Calculated properties

1. SrBi2O4 (space group C2/m), +1.5% biaxial strain parallel to (100): r²SCAN+D3(BJ) volume per atom 18 Å3/atom
2. ordered Ti0.5Zr0.5Cu (space group P4mm): r²SCAN+SOC volume per atom 16 Å3/atom
3. CsNaLi2Te2 (space group P4mm): DFT-PBEsol volume per atom 32 Å3/atom
4. InGa2As3 (space group C2/m): DFT-r2SCAN volume per atom 25 Å3/atom
5. ZnCd2S2Se (space group Imm2): PET-MAD-S 1.6 (machine-learned potential) volume per atom 24 Å3/atom
6. zincblende MgTe: DFT-PBEsol volume per atom 33 Å3/atom [expt.: MgTe (P63mc): volume 32.42 Å³/atom (diffraction)]
7. CdTe (space group Cm): DFT-r2SCAN volume per atom 35 Å3/atom [expt.: CdTe (F-43m): volume 34.01 Å³/atom (diffraction)]
8. Rb2CdZrO4 (space group I-4): DFT-r2SCAN volume per atom 20 Å3/atom
9. SrPbHg2O2S2 (space group P3m1): r²SCAN+rVV10 volume per atom 22 Å3/atom
10. hexagonal TaB2, -1.2% biaxial strain parallel to (10-10): BEEF-vdW volume per atom 9 Å3/atom [expt.: unstrained TaB2 (P6/mmm): volume 8.93 Å³/atom (diffraction)]
11. InGaAlN3 (space group P3m1), at 5 GPa: PET-MAD-S 1.6+D3(BJ) (machine-learned potential) volume per atom 12 Å3/atom
12. spinel CdIn2O4 (space group Fd-3m): DFT (LDA) volume per atom 14 Å3/atom [expt.: volume 13.75 Å³/atom (diffraction)]
13. B2 PdAl (space group Pm-3m), +2.4% biaxial strain in the (001) plane: EAM (force field) volume per atom 16 Å3/atom
14. Zr2GeSiO8 (space group I-4): rigid-ion Morse (force field) volume per atom 10 Å3/atom
15. γ-TeO2: DFT-PBEsol volume per atom 15 Å3/atom [expt.: volume 15.23 Å³/atom (diffraction)]
16. Sc2IrNi (space group Cmmm): DFT-PBEsol volume per atom 16 Å3/atom
17. GaN (space group R3m), at 7.5 GPa: vdW-DF-cx volume per atom 11 Å3/atom [expt.: GaN (P63mc) at ambient pressure: volume 11.52 Å³/atom (diffraction)]
18. Al2BiAsTe4 (space group P2/m): DFT-PBEsol volume per atom 26 Å3/atom
19. Al4InP4Sb (space group I-4): PET-MAD-S 1.6 (machine-learned potential) volume per atom 23 Å3/atom
20. AgGaSe2 (space group P-4m2): DFT-r2SCAN volume per atom 25 Å3/atom [expt.: AgGaSe2 (I-42d): volume 24.42 Å³/atom (diffraction)]
21. AgTlSTe (space group I212121): DFT-r2SCAN volume per atom 30 Å3/atom
22. NaCdP (space group P4/nmm): DFT (LDA) volume per atom 21 Å3/atom
23. Rh4NiAu (space group P4/mmm): DFT-PBEsol volume per atom 14 Å3/atom
24. CaCu4Zn2 (space group I4/mmm): r²SCAN+SOC volume per atom 15 Å3/atom
25. 6H-ZnS (space group P6_3mc), at 4.5 GPa: AM05 volume per atom 18 Å3/atom [expt.: ZnS (10-layer polytype, P63mc) at ambient pressure: volume 19.76 Å³/atom (diffraction)]
26. Hf4PdGa (space group I422): vdW-DF3-opt2 volume per atom 19 Å3/atom
27. Sc2GaN3 (space group C2/c): PET-OMat-S+D3(BJ) (machine-learned potential) volume per atom 11 Å3/atom
28. CdAlGaSe3Te (space group P1), +3% biaxial strain in the (100) plane: r²SCAN+SOC volume per atom 29 Å3/atom
29. VNb3 (space group Fm-3m): OFR2 volume per atom 17 Å3/atom
30. TaRu3 (space group Pm-3m): WC volume per atom 14 Å3/atom
31. Tl2CdPbBr6 (space group R3): DFT-r2SCAN volume per atom 35 Å3/atom
32. L12 NbIr3, ε_[111] = +1%, uniaxial: OFR2 volume per atom 15 Å3/atom [expt.: unstrained NbIr3 (Pm-3m): volume 14.75 Å³/atom (diffraction)]